r2SCAN+rVV10 predicts that trigonal indium monoselenide (P-3m1) has a formation energy of -0.65 eV per atom. Experimentally, InSe (R3m) has a formation enthalpy of -118 kJ/mol (at 298 K).